Simulation summary

With GFN1-xTB (tight binding), we obtain for ordered Sn₀.₅Ge₀.₅ (I4̄m2) (-1% biaxial strain in the (110) plane) a mean atomic volume of 20 Å³ per atom. With PET-OMat-S (machine-learned potential), we obtain for PtCo3SnS2 (R-3m) (+1.6% uniaxial strain along [0001]) a mean atomic volume of 15 Å³ per atom. With PBEsol, we obtain for Al4PSbAs2 (I-4) (+1.6% biaxial strain in the (110) plane) a mean atomic volume of 24 Å³ per atom. Calculations on NaInO2 (R-3m) (+1% uniaxial strain along [11-20]) with MACE-MPA-0 (machine-learned potential) yield a mean atomic volume of 13 Å³ per atom. With PBE, we obtain for V₄HfC₂N₃ (R3m) (at 8 GPa) a mean atomic volume of 9 Å³ per atom. Calculations on Ga₄Tl₄SSe₇ (P3m1) with r2SCAN+D3(BJ) yield a mean atomic volume of 27 Å³ per atom. Calculations on FeMnP₂ (Pmn2₁) with PET-OMat-S (machine-learned potential) yield a mean atomic volume of 11 Å³ per atom. Calculations on CuNbZrLi (Pmm2) with LDA yield a mean atomic volume of 15 Å³ per atom. Calculations on ZrAl₂BaO₆ (R32) with SevenNet-0+D3(BJ) (machine-learned potential) yield a mean atomic volume of 11 Å³ per atom. Calculations on B₂NP (Pmm2) (at 0.5 GPa) with PBE+D3(BJ) yield a mean atomic volume of 12 Å³ per atom. With GFN1-xTB (tight binding), we obtain for Al₄Ga₄P₇As (P3m1) (+1% uniaxial strain along [0001]) a mean atomic volume of 22 Å³ per atom. With r²SCAN, we obtain for SnHf₃O₈ (C2/m) a mean atomic volume of 12 Å³ per atom. Experimentally, AlRu (Pm-3m) at ambient pressure has a volume of 13.39 Å³/atom (diffraction). Calculations on CsCl-type AlRu (at 3 GPa) with LAK yield a mean atomic volume of 13 Å³ per atom. With r²SCAN, we obtain for AlRuLa₂O₆ (Fm3̄m) a mean atomic volume of 12 Å³ per atom. With PBE, we obtain for HfZr3Ti2N6 (Amm2) (+1.5% biaxial strain in the (001) plane) a mean atomic volume of 12 Å³ per atom. Calculations on TiSi (Pm3̄m) with r²SCAN yield a mean atomic volume of 15 Å³ per atom. When ZrO2 (P42/nmc) is measured, the volume is 11.13 Å³/atom (diffraction). Calculations on tetragonal ZrO₂ with CHGNet 0.3.0 (machine-learned potential) yield a mean atomic volume of 12 Å³ per atom. When unstrained Se (P3221) is measured, the volume is 27.10 Å³/atom (diffraction). Calculations on gray selenium (Se) (-2% uniaxial strain along [0001]) with PBE+D3(BJ) yield a mean atomic volume of 24 Å³ per atom. In experiments on BP (F-43m), the volume is 11.77 Å³/atom (diffraction). Calculations on BP (Fmm2) with optB88-vdW yield a mean atomic volume of 17 Å³ per atom. With GFN1-xTB (tight binding), we obtain for W4S7Te (Cm) (+0.8% uniaxial strain along [100]) a mean atomic volume of 18 Å³ per atom. Calculations on HfSSe (P3m1) with optB88-vdW yield a mean atomic volume of 24 Å³ per atom. Calculations on CuPt-ordered InGaAs2 (R3m) (-1% biaxial strain in the (0001) plane) with MACE-MPA-0 (machine-learned potential) yield a mean atomic volume of 26 Å³ per atom. Calculations on La₅N₄P (C2/m) with PBEsol yield a mean atomic volume of 20 Å³ per atom. With PBE, we obtain for FeCuCl₄ (Cmmm) a mean atomic volume of 22 Å³ per atom.